hexagonal Ba₂CuTe₃ (space group P6̄)
functional: PW91
atomic volume: 49 Å³/atom

TaN (space group P63/mmc)
functional: LAK
atomic volume: 11 Å³/atom
expt.: volume = 9.89 Å³/atom (diffraction)

rhombohedral Sr₃Eu₂Ga₉ (space group R3̄m)
functional: PBE+U
largest single-site spin moment (m_max): 6.750 μ_B

monoclinic PbTe₂O₅ (space group P2₁/c)
functional: hybrid DFT (HSE06)
theoretical VBM–CBM gap: 3.8 eV